## AlY2Zn (Amm2), neutral interstitial Y, calculated in a cell of 24 atoms
r²SCAN results
DOS near EF (about ±0.4 eV): 0.798 states/eV per atom

## Co2Lu3Mg3Y (Pm)
r²SCAN results
DOS near EF (about ±0.4 eV): 0.793 states/eV per atom
ΔH_mix relative to Mg3Y4Co2 (P2/m) and Mg3Lu4Co2 (P2/m): 5.806 meV atom⁻¹

## YScGe4 (P2/c)
LDA results
DOS near EF (about ±0.4 eV): 0.399 states/eV per atom

## Co7Ge6Zr4 (Im-3m), Ga-for-Co substitution (6-fold site), 1/14 substitution
r²SCAN results
DOS near EF (about ±0.4 eV): 0.635 states/eV per atom

## Ge4PdPt (R-3m)
BEEF-vdW results
DOS near EF (about ±0.4 eV): 0.414 states/eV per atom

## Au2Cu2SnBi (I4mm), Zn substituting for Au (next to 1 Au, 4 Bi, 4 Cu and 1 Sn), 1 in 10
HSE12s results
DOS near EF (about ±0.4 eV): 0.301 states/eV per atom

## Ag2LaY (Fm-3m)
r²SCAN+D3(BJ)-ATM results
DOS near EF (about ±0.4 eV): 0.836 states/eV per atom

## BaAg3In4 (P4/mmm), Al substituting for In, 12.5% Al
HSE06 results
DOS near EF (about ±0.4 eV): 0.412 states/eV per atom

## TaCo2Al (Fm-3m)
BEEF-vdW results
DOS near EF (about ±0.4 eV): 0.420 states/eV per atom
spin polarisation in the vicinity of the Fermi level: 16.23 %
maximum local spin moment: 1.026 μB
measured: ordered moment = 0.75 μB (for Co)

## CePd2Zn3 (P6/mmm), Ag-for-Zn substitution, 1/18 substitution
PBEsol results
DOS near EF (about ±0.4 eV): 1.833 states/eV per atom
spin polarisation in the vicinity of the Fermi level: 43.09 %
total magnetic moment per cell: 4.856 μB
maximum local spin moment: 0.640 μB

## LaN2 (I4/mmm), neutral interstitial La, calculated in a cell of 24 atoms
LAK results
DOS near EF (about ±0.4 eV): 0.454 states/eV per atom

## Ir3Mo (P6_3/mmc), Cr-for-Ir substitution, 1/18 substitution
HSE06 results
DOS near EF (about ±0.4 eV): 0.407 states/eV per atom

## Si3Ti5 (P6_3/mcm), Cd-for-Si substitution, 1/12 substitution
TM results
DOS near EF (about ±0.4 eV): 0.724 states/eV per atom

## BiCa5Si2 (Fmmm), neutral Si-site vacancy, calculated in a cell of 32 atoms
PBEsol results
DOS near EF (about ±0.4 eV): 0.461 states/eV per atom

## MgO4Ti2 (Fd-3m)
HSE06 results
DOS near EF (about ±0.4 eV): 0.054 states/eV per atom
spin polarisation in the vicinity of the Fermi level: 99.98 %
maximum local spin moment: 0.797 μB

## BCo (Pnma)
OFR2 results
DOS near EF (about ±0.4 eV): 0.375 states/eV per atom

## CoNi7 (Fm-3m)
PBEsol results
DOS near EF (about ±0.4 eV): 1.434 states/eV per atom
spin polarisation in the vicinity of the Fermi level: -68.84 %
maximum local spin moment: 1.682 μB
mixing enthalpy (reference states: Ni and Co, both in space group Fm-3m): 4.743 meV atom⁻¹

## V2TiMoS8 (Pmm2), neutral S vacancy (next to 2 Ti and 1 V), 24-atom cell
rVV10 results
DOS near EF (about ±0.4 eV): 0.521 states/eV per atom
spin polarisation in the vicinity of the Fermi level: 0.08 %
total magnetic moment per cell: 1.079 μB
maximum local spin moment: 0.412 μB

## Co2RbSe2 (I4/mmm), Te-for-Se substitution, 1/10 substitution
LDA results
DOS near EF (about ±0.4 eV): 0.911 states/eV per atom
spin polarisation in the vicinity of the Fermi level: 19.39 %
total magnetic moment per cell: 8.664 μB
maximum local spin moment: 0.789 μB

## B2Os3Zr (P6/mmm)
WC results
DOS near EF (about ±0.4 eV): 0.610 states/eV per atom

## S8V5 (C2/m)
optB88-vdW results
DOS near EF (about ±0.4 eV): 0.663 states/eV per atom
spin polarisation in the vicinity of the Fermi level: 17.53 %
maximum local spin moment: 1.477 μB
measured: ordered moment = 1.5 μB (for V, neutron diffraction)

## CaNNi (P4_2/mmc), P-for-N substitution, 1/8 substitution
LDA results
DOS near EF (about ±0.4 eV): 0.501 states/eV per atom

## Ba2ZnGa4Si3 (P-4m2)
PBEsol results
DOS near EF (about ±0.4 eV): 0.287 states/eV per atom

## rutile O2Ru, Zr-for-Ru substitution, x_Zr = 25%
PBEsol results
DOS near EF (about ±0.4 eV): 0.628 states/eV per atom

## Mg2Pt9Y (P4/mmm), Ca-for-Mg substitution, 1/4 substitution
r²SCAN results
DOS near EF (about ±0.4 eV): 0.731 states/eV per atom

## A15 AuTa3 (Pm-3n), Na-for-Au substitution, 1/8 substitution
BLYP results
DOS near EF (about ±0.4 eV): 1.086 states/eV per atom

## Hf5VC2N4 (P3m1)
r²SCAN+rVV10 results
DOS near EF (about ±0.4 eV): 0.320 states/eV per atom

## Zr4AsN2S (P-6m2), neutral N interstitial, 32-atom cell
HISS results
DOS near EF (about ±0.4 eV): 0.328 states/eV per atom

## GeSbV6 (Pm-3)
r²SCAN-L results
DOS near EF (about ±0.4 eV): 1.141 states/eV per atom

## In2ZnZr3 (P4/mmm), neutral Zn-site vacancy, calculated in a cell of 24 atoms
HSE06 results
DOS near EF (about ±0.4 eV): 0.572 states/eV per atom

## FeScZr2 (Pnma), W-for-Sc substitution, x_W = 25%
AM05 results
DOS near EF (about ±0.4 eV): 1.142 states/eV per atom

## Ru2O5 (C2/c), S substituting for O (site 2 of 3), 1 in 20
vdW-DF2 results
DOS near EF (about ±0.4 eV): 0.658 states/eV per atom